trigonal Sn5Ge3Si4 [P3m1], -3% uniaxial strain along [1-100] by DFT-PBEsol → uniaxial normal stress (compression negative) -2.141 GPa
MnCo3PbGa3 [R3] by MACE-MPA-0 (machine-learned potential) (remark: doubtful: it relaxed to a cell whose proportions differ from the given one's by over 8%) → formation energy from the elements 0.0 eV per atom
MnPd2 [Pnma], +1% uniaxial strain along [001] by DFT-PBE → net magnetization 0.0 μB per atom
cubic K2AgAlCl6 [Fm-3m], +1.6% biaxial strain in the (001) plane by DFT-HSE06 → theoretical minimum direct band gap 3.592 eV
tetragonal Ba2Zr2Co3O8 [I4/mmm] by DFT-PBEsol → ρ 6.307 g/cm³, avg. NN distance rNN 2.086 Å, a-axis length 3.794 Å, unit-cell edge length c 27.87 Å, average distance from the Co site to its 4 nearest neighbors 1.908 Å
spinel CdIn2O4 [Fd-3m] by optB86b-vdW → theoretical electronic band gap 1.0 eV
orthorhombic ordered Cs0.75Rb0.25Cl [Cmmm] by DFT-PBE → a-axis length 8.319 Å, cell length b 16.63 Å, unit-cell edge length c 4.156 Å, ρ 3.615 g/cm³, avg. NN distance rNN 3.565 Å, shortest Rb nearest-neighbour distance 3.546 Å
monoclinic WTeMo2O12 [Cm], -0.5% biaxial strain in the (001) plane by HSE06@PBE → theoretical electronic band gap 2.5 eV
orthorhombic ordered Zr0.5Ti0.5O2 [Cmmm], +1.6% biaxial strain in the (100) plane by DFT-HSE06 → theoretical minimum direct band gap 3.643 eV; vs expt.: unstrained Zr0.5Ti0.5O2 (alloy, Pbcn): band gap 3.65 eV (diffuse reflectance at room temperature)
MgZnSe2 [P3m1] by MACE-MPA-0 (machine-learned potential) → wavenumber of the lowest-lying optical phonon at the Brillouin zone centre (negative if imaginary) 31.07 1/cm
TiAsCl [P3m1], -0.5% biaxial strain in the (0001) plane by PET-OMAD-S+D3(BJ) (machine-learned potential) (remark: without LO-TO splitting) → ω_max(Γ) 310 1/cm
tetragonal LaYPt4Sn4 [P4mm] by DFT-r2SCAN (remark: doubtful: it includes the strain energy of another functional's geometry) → formation energy from the elements -0.9 eV per atom
α-Bi2SeO5 by r2SCAN+D3(BJ) (remark: doubtful) → conduction-band effective mass 0.75 m₀
cubic GaSn3 [Fm-3m] by CHGNet 0.3.0 (machine-learned potential) → V/N 26 Å3/atom
L10 NiPt by DFT-PBEsol (remark: without LO-TO splitting) → ω_max(Γ) 248 1/cm
GaSe [P-6m2], +2.4% uniaxial strain along [11-20] by HSE06@PBE → theoretical electronic band gap 1.3 eV; vs expt.: unstrained GaSe (hexagonal layered, P-6m2): band gap 2.01 eV (300 K, photoluminescence)